Simulation summary

DFT-r2SCAN predicts that TiNiH (#123) has an atomic volume of 9.6 Å3/atom. DFT-r2SCAN gives Ni6BP2 (#174) an atomic volume of 10.1 Å3/atom. DFT-PBEsol predicts that LaPdSnGe2 (#99) has an atomic volume of 21.4 Å3/atom. DFT-r2SCAN gives Os2CuSnSb4 (I-42m) an atomic volume of 27.8 Å3/atom. DFT-r2SCAN gives V4FeOsSi2 (#6) (no spin) an atomic volume of 12.3 Å3/atom. DFT-r2SCAN gives BaCrO4 (#88) an atomic volume of 15.7 Å3/atom. As measured, BaCrO4 (Pnma) has a volume of 15.38 Å³/atom (diffraction). DFT-PBE predicts that RhSn4 (#227) has an atomic volume of 25.3 Å3/atom. rev-vdW-DF2 gives Cs5IBr4 (#12) an atomic volume of 40.6 Å3/atom.